Computed values

In the lab, GeSTe (α) shows a density of 5.1 g/cm³. GeSTe (space group #14) was studied in r²SCAN+rVV10, where its volumetric mass density equals 4.46 g/cm3, its E_compound − E_competing phases equals 11 meV per atom and its cohesive energy per atom equals 3.43 eV atom⁻¹.

The (211) face of OTi3Zn2 (space group #213) was studied in DFT-r2SCAN, where its surface energy γ equals 1.98 J/m^2.

The (111) face of Cr3Si-type GeV3 was studied in DFT-r2SCAN, where its surface energy γ equals 2.36 J/m^2.

N2O4 (space group Im-3) was studied in r²SCAN+rVV10, where its net spin moment equals 0.00 μB/atom.

The (103) face of B2C2Mg (space group #72) was studied in DFT-r2SCAN, where its surface energy γ equals 1.32 J/m^2.

Ti2AlGe3 (space group Amm2) was studied in r²SCAN+rVV10, where its shear modulus equals 91 GPa and its Young's modulus equals 219 GPa.

Within DFT-r2SCAN, the (11-21) face of Co3Ni2Y (space group #191) is found to have a vacuum work function of 4.02 eV.

A neutral Ir monovacancy in AlIr3La2 (space group #166) was studied in DFT-r2SCAN, where its M_tot(with vacancy) − M_tot(pristine) equals 0.00 Bohr magnetons.

Lu8O32PrY7 (space group #8) was studied in DFT-r2SCAN, where its volumetric mass density equals 7.33 g/cm3 and its E_compound − E_competing phases equals 23 meV per atom.

As measured, BiBrO (P4/nmm) has a band gap of 2.7 eV (matlockite, indirect, approximate value). matlockite-type BiBrO (start: r²SCAN) was studied in GW (G₀W₀@r²SCAN), where its theoretical E_g equals 3.54 eV.

Within DFT-r2SCAN, NbP27Zr26 (space group #225) is found to have a volume per atom of 18.4 Å^3/atom.

CuPd2Ti (space group #139) was studied in DFT-r2SCAN, where its shear modulus equals 76 GPa and its Young's modulus equals 201 GPa.

The (02-21) surface of Fe6AlGe (space group R-3m) was studied in DFT-r2SCAN, where its vacuum work function equals 4.24 eV.

Experimentally, BaHgO2 (P6322) has a volume of 20.59 Å³/atom (diffraction). BaHgO2 (space group #166) was studied in DFT-r2SCAN, where its volume per atom equals 23.9 Å^3/atom.

Within DFT-r2SCAN, the (001) face of AgHg2InSe4 (space group #121) is found to have an ionization potential of 5.51 eV.

Within r²SCAN+rVV10, the (001) face of FeB-type GeZr is found to have a vacuum work function of 3.83 eV.

Co4Ge6Mn3 (space group #35) was studied in DFT-r2SCAN, where its net spin moment equals 0.80 μB/atom.

CY3 (space group #166) was studied in vdW-DF3-opt2, where its volumetric mass density equals 4.66 g/cm3 and its density of states at the Fermi level equals 1.099 per eV per atom.

Within DFT-r2SCAN, MgCd4Se5 (space group P3m1) is found to have a volume per atom of 28.4 Å^3/atom.

MgAl2GeN4 (space group I-42m) was studied in DFT-r2SCAN, where its electronic contribution to the dielectric constant from r2SCAN equals 4.48.

The (0001) face of MnO3Zn (space group #148) was studied in DFT-r2SCAN, where its ionization potential equals 6.13 eV.

Within DFT-r2SCAN, FeRhO4 (space group Cmmm) is found to have an E_f of -1.13 eV atom⁻¹.

Within DFT-r2SCAN, Sc3AlN (space group Pm-3m) (species: O2) is found to have an energy released on O2 uptake of 12.27 eV per molecule and a first-step O2 uptake by mass of 18.2 %.

Within DD-RSH-CAM with spin-orbit coupling, AgGaS3Zn (space group #122) is found to have a theoretical E_g of 2.96 eV.